Calculated properties

r2SCAN gives cubic RbClO4 in F-43m (remark: has imaginary modes; without LO-TO splitting) a highest optical phonon frequency at Γ of 1104 cm^-1.

r2SCAN gives VMn in Pm-3m (remark: without LO-TO splitting) a highest optical phonon frequency at Γ of 252 cm^-1.

r²SCAN+rVV10 predicts that C6H6N4S2 in P21/c (remark: without LO-TO splitting) has a highest optical phonon frequency at Γ of 3624 cm^-1.

r2SCAN predicts that orthorhombic Sc₂Cu₂O₅ in Pna2₁ (remark: without LO-TO splitting) has a highest optical phonon frequency at Γ of 665 cm^-1.

r²SCAN+U gives TlFeO3 in Pnma (remark: without LO-TO splitting) a highest optical phonon frequency at Γ of 618 cm^-1.

r2SCAN gives triclinic ordered Ba₀.₅Ca₁.₅Si₅O₃N₆ in P1 (remark: without LO-TO splitting) a highest optical phonon frequency at Γ of 1209 cm^-1.

r²SCAN+rVV10 predicts that orthorhombic ordered Mg₀.₅Hg₀.₅Se in Pmn2₁ (remark: without LO-TO splitting) has a highest optical phonon frequency at Γ of 299 cm^-1.

r²SCAN+rVV10 gives trigonal Sn₂Sb₂Te₄S in P-3m1 (remark: has imaginary modes; without LO-TO splitting) a highest optical phonon frequency at Γ of 195 cm^-1.

r2SCAN predicts that Gd3NbO7 in P-1 (remark: without LO-TO splitting) has a highest optical phonon frequency at Γ of 850 cm^-1.

r²SCAN+U gives monoclinic GeVO₂ in C2/m (remark: has imaginary modes; without LO-TO splitting) a highest optical phonon frequency at Γ of 576 cm^-1.

r2SCAN predicts that monoclinic Au₂MgF₈ in P2₁/c (remark: without LO-TO splitting) has a highest optical phonon frequency at Γ of 653 cm^-1.

r²SCAN+U gives triclinic GeVO₅P in P-1 (remark: without LO-TO splitting) a highest optical phonon frequency at Γ of 1084 cm^-1.

r2SCAN predicts that Mg4V2O9 in P-3c1 (remark: without LO-TO splitting) has a highest optical phonon frequency at Γ of 808 cm^-1.

r²SCAN+rVV10 gives triclinic C₆H₆CdN₄O₄ in P-1 (remark: without LO-TO splitting) a highest optical phonon frequency at Γ of 3668 cm^-1.

r2SCAN predicts that μ-Co₇Nb₆ in R-3m (remark: without LO-TO splitting) has a highest optical phonon frequency at Γ of 321 cm^-1.

r2SCAN predicts that monoclinic vanadium pentoxide (V₂O₅) in Cc (remark: without LO-TO splitting) has a highest optical phonon frequency at Γ of 1080 cm^-1. Measurements on V2O5 (Pmmn) find a highest zone-centre phonon of 992 cm⁻¹ (Raman spectroscopy).